With HSE06 hybrid DFT, we obtain for stannite Cu2CdSiTe4 in I-42m a calculated lowest direct bandgap of 1.308 eV and a hole effective mass m$_h$* harmonically averaged over directions of 0.227 m_0.
With HSE06 hybrid DFT, we obtain for Pb5SnSe6 in P-3m1 a calculated lowest direct bandgap of 0.590 eV.
With HSE06 hybrid DFT, we obtain for BeCN$_2$ in I$\bar{4}$2d (under biaxial strain of +1.5% in the (001) plane, other dimensions fixed) a calculated lowest direct bandgap of 5.954 eV, a hole effective mass m$_h$* harmonically averaged over directions of 1.737 m_0, a ΔE vs. the undeformed cell of 2.163 meV atom⁻¹ and a direction-averaged in-plane stress σ$_{ip}$ (positive for tension) of 2.555 GPa.
Calculations on Te2SeSO8 in #8 with MN15 yield a calculated lowest direct bandgap of 6.259 eV.
Calculations on zircon-type scandium vanadate (under biaxial strain of +3% in the (001) plane, other dimensions fixed) with AM05 yield a calculated lowest direct bandgap of 2.648 eV. In the lab, unstrained ScVO4 (I41/amd) shows an optical gap of 3.49 eV (77 K, lowest band of the luminescence excitation spectrum).
Calculations on the iron oxide FeO$_4$ in I$\bar{4}$2m (at the lattice parameters of RuO$_4$) with HSE06+D3 yield a calculated lowest direct bandgap of 2.308 eV, a modulus of rigidity (Hill average) of 2.27 GPa, a Young's modulus (Voigt–Reuss–Hill average) of 5.72 GPa, an elastic modulus C$_{11}$ of 9.37 GPa, an elastic modulus C$_{12}$ of -0.51 GPa and an elastic modulus C$_{13}$ of 2.48 GPa.
With HSE12, we obtain for GeH3BCl5NSi in P21/m a calculated lowest direct bandgap of 7.046 eV.
With B3LYP, we obtain for the magnesium cadmium zinc selenide Mg$_2$Cd$_2$ZnSe$_5$ in Imm2 a calculated lowest direct bandgap of 2.738 eV.
Calculations on Pb$_2$Cd$_6$Se$_4$Te$_3$S in Fmm2 with HSE06 hybrid DFT yield a calculated lowest direct bandgap of 1.629 eV.
Calculations on magnesium metagermanate in P2$_1$/m (ε = +3% along [010], all other strain components zero) with HSE06+D3 yield a calculated lowest direct bandgap of 5.066 eV, a ΔE vs. the undeformed cell of 9.597 meV atom⁻¹ and a uniaxial normal stress (compression negative) of 8.588 GPa. In the lab, unstrained MgGeO3 (Pbca) shows an optical gap of 5.68 eV (polycrystal, 295 K, diffuse reflectance).
Calculations on carbon ditelluride in Pa$\bar{3}$ with HISS yield a calculated lowest direct bandgap of 1.988 eV and a hole effective mass m$_h$* harmonically averaged over directions of 0.610 m_0.
With PBE0, we obtain for AgBiSiSe$_4$ in I$\bar{4}$ a calculated lowest direct bandgap of 2.601 eV.
Calculations on calcium thiogallate in I422 with HSE06 hybrid DFT yield a calculated lowest direct bandgap of 3.998 eV. As measured, CaGa2S4 (orthorhombic, Fddd) has a band gap of 4.2 eV.
With HSE06 hybrid DFT, we obtain for SnSiO4 in P312 (+3% biaxial strain in the (0001) plane, other dimensions held) a calculated lowest direct bandgap of 3.793 eV.
With HSE06 hybrid DFT, we obtain for Mg6SeS2Te3 in P31m a calculated lowest direct bandgap of 2.454 eV and a hole effective mass m$_h$* harmonically averaged over directions of 0.482 m_0.
Calculations on potassium pentaselenide in C2/m with HSE06 hybrid DFT yield a calculated lowest direct bandgap of 1.734 eV.
With GGA-PBEsol, we obtain for the copper silver niobium oxide Cu$_3$AgNb$_4$O$_{12}$ in P1 (under 7.5 GPa pressure) a calculated lowest direct bandgap of 0.913 eV.
Calculations on TeAsI in P2$_1$/m (under biaxial strain of -1.2% in the (100) plane) with HSE06+D3 yield a calculated lowest direct bandgap of 1.338 eV, a hole effective mass m$_h$* harmonically averaged over directions of 0.726 m_0, a ΔE vs. the undeformed cell of 1.637 meV atom⁻¹ and a direction-averaged in-plane stress σ$_{ip}$ (positive for tension) of -0.607 GPa.
With r2SCAN+D4, we obtain for Cs3BiBr6 in Fm-3m a calculated lowest direct bandgap of 3.844 eV.
Calculations on FeSi-type RuSi in P213 (+0.75% biaxial strain in the (111) plane) with HISS yield a calculated lowest direct bandgap of 1.091 eV. In experiments on unstrained RuSi (P213), the band gap is 0.31 eV (activated resistivity).
Calculations on In$_7$GaSe$_4$S$_4$ in P3m1 (under 2 GPa pressure) with HSE06+D3 yield a calculated lowest direct bandgap of 1.412 eV.
With r2SCAN meta-GGA, we obtain for the potassium beryllium fluoride KBe$_2$F$_5$ in C2 (uniaxial [001] strain of -1%) a calculated lowest direct bandgap of 8.385 eV.
Calculations on the lanthanum lithium cadmium arsenide LaLiCdAs$_2$ in P3m1 (under biaxial strain of +1.5% in the (0001) plane, other dimensions fixed) with DSH yield a calculated lowest direct bandgap of 1.509 eV.
Calculations on POF in P21 (+3.6% uniaxial strain along [001], other dimensions held) with revM06 yield a calculated lowest direct bandgap of 7.407 eV.
With r2SCAN+rVV10, we obtain for SbGaO$_3$ in Cm a calculated lowest direct bandgap of 3.489 eV.
With HSE06+D3, we obtain for C$_6$H$_6$BIO$_2$ in P$\bar{1}$ a calculated lowest direct bandgap of 4.464 eV.
With DFT-LDA, we obtain for La3Al15Si5O37 in Cc a calculated lowest direct bandgap of 4.167 eV.
With r2SCANh, we obtain for In$_2$Ga$_3$P$_2$Sb$_3$ in R3m (remark: doubtful: the run may have ended in a false, metastable or unconverged electronic or spin state) a calculated lowest direct bandgap of 0.278 eV.
Calculations on Si$_3$Ge$_5$O$_{16}$ in P1 (under 3 GPa pressure) with HSE06 hybrid DFT yield a calculated lowest direct bandgap of 6.231 eV.
With GGA-PBEsol, we obtain for Cs$_2$BaGe$_2$Te$_4$ in C2/m (at the lattice parameters of Cs$_2$BaSn$_2$Te$_4$) a calculated lowest direct bandgap of 0.564 eV.
With DFT-LDA, we obtain for CsAgAu2Se2 in C2/m (+1.6% biaxial strain in the (001) plane) a calculated lowest direct bandgap of 2.238 eV.
With HSE06 hybrid DFT, we obtain for AuIF$_6$ in Immm a calculated lowest direct bandgap of 2.727 eV and a hole effective mass m$_h$* harmonically averaged over directions of 0.468 m_0.